Computed values

## ScPd6Sn (Fm-3m), (110) surface
DFT (r2SCAN) results
work function: 4.3 eV

## monoclinic Fe2 Mn5 (C2/m)
DFT (r2SCAN) results
remark: the magnetic order is undecided
largest atomic moment: 3.59 μB
magnetisation: 0.00 T
size of the spin polarisation at Fermi level: 0.00 %
lead of parallel spins over the best other order: -146 meV per magnetic atom

## clinopyroxene CaZnGe2O6 (C2/c)
hybrid DFT (HSE06) results
calculated least direct gap: 4.65 eV
calculated band gap with spin-orbit coupling: 4.51 eV

## Pd4AlSi (Pnma)
DFT (r2SCAN) results
net moment: 0.0 μB/atom

## TmNiO3 (Pnma)
DFT (r2SCAN) results
volume: 10 Å³/atom
experiment: TmNiO3 (P21/c): volume = 10.44 Å³/atom (diffraction)

## NbP (Fm-3m), no spin
DFT (r2SCAN) results
density: 6.33 g/cm³
cohesive energy: 5.61 eV/atom
states at Fermi level: 0.697 per eV per atom
experiment: NbP (tetragonal, I41md): density = 6.5 g/cm³ (298 K)

## rhombohedral Ge64 Pd1 (R-3m)
DFT (r2SCAN) results
density: 5.34 g/cm³
energy above competing phases: 30 meV/atom
cohesive energy: 3.87 eV/atom

## Ti3AlC (Pm-3m)
DFT (r2SCAN) results
shear modulus: 109 GPa
Young's modulus: 267 GPa
experiment: shear modulus = 83.4 GPa (powder), Young's modulus = 208.9 GPa (powder)

## monoclinic Ba1 In3 Mg9 (C2/m)
DFT (r2SCAN) results
energy of formation: -0.2 eV/atom

## orthorhombic N1 Nb2 (Pnma), non-spin-polarized
DFT (r2SCAN) results
density: 8.18 g/cm³
cohesive energy: 6.86 eV/atom
states at Fermi level: 0.475 per eV per atom
experiment: N1 Nb2 (hexagonal close-packed, P63/mmc): density = 8.08 g/cm³ (pycnometry)

## L12 NbAl3
DFT (r2SCAN) results
mean surface energy of the equilibrium shape: 0.86 J/m²
share of the equilibrium shape on its main form of face: 100 %
flatness of the equilibrium shape: 1
elongation of the equilibrium shape: 1
sphericity of the equilibrium shape: 0.85
formation energy of a 5 nm particle: -0.198 eV per atom

## monoclinic Ag5 Mg2 Zn5 (C2/m)
r2SCAN+rVV10 results
shear modulus: 32 GPa
Young's modulus: 87 GPa

## Nb9VO25 (I-4), neutral O vacancy, O-rich
DFT (r2SCAN) results
defect formation energy: 3.4 eV

## orthorhombic Ba1 Ge1 S4 Zn1 (I222)
r2SCAN+U ΔSCF, scaled to measurement results
estimated energy of Ce³⁺'s lowest 4f-5d absorption: 3.16 eV

## monoclinic Te3 Ti1 (P21/m)
r2SCAN+D4 results
shear modulus: 15 GPa
Young's modulus: 38 GPa

## Mg3ZnTe4 (I-42m), (102) surface, slab: large
the study of adsorption in HSE06+D4 (starting from r2SCAN's structures) results
adsorption energy of CO by HSE06+D4: -0.51 eV

## rhombohedral Cu1 Li2 Mg2 (R-3m), (10-14)-oriented surface
DFT-LDA results
work function: 3.5 eV

## tetragonal Co5 Ga1 Mn4 (P4/mmm)
DFT (r2SCAN) results
largest atomic moment: 3.15 μB
magnetisation: 0.00 T
size of the spin polarisation at Fermi level: 0.00 %
lead of parallel spins over the best other order: -6 meV per magnetic atom

## triclinic Ag16 B8 Ga8 S1 Se31 (P1)
hybrid DFT (HSE06) results
calculated band gap: 1.9 eV

## tetragonal Al2 Co5 Mn1 (P4/mmm), (112)-oriented surface
DFT (r2SCAN) results
surface energy: 2.4 J/m2

## monoclinic Pd5 Si2 (C2/c), (11-1)-oriented surface
DFT (r2SCAN) results
work function: 4.7 eV

## orthorhombic Ge1 Pd1 Ti1 (Pnma)
DFT (r2SCAN) results
elongation of the equilibrium shape: 1.06
flatness of the equilibrium shape: 1.07
share of the equilibrium shape on its main form of face: 30.3 %
mean surface energy of the equilibrium shape: 1.73 J/m²
formation energy of a 5 nm particle: -0.521 eV per atom
sphericity of the equilibrium shape: 0.94

## triclinic Cu1 Hg8 Se12 Zn3 (P1)
r2SCAN+rVV10 results
bulk modulus: 58 GPa

## Li2TaNbO6 (R3), interstitial Na
the study of a defect in HSE06 (with r2SCAN's lattice and size correction) results
defect's donor level by HSE06, below the conduction-band bottom: 0.67 eV
defect's deepest level by HSE06, from the nearer band edge: 0.67 eV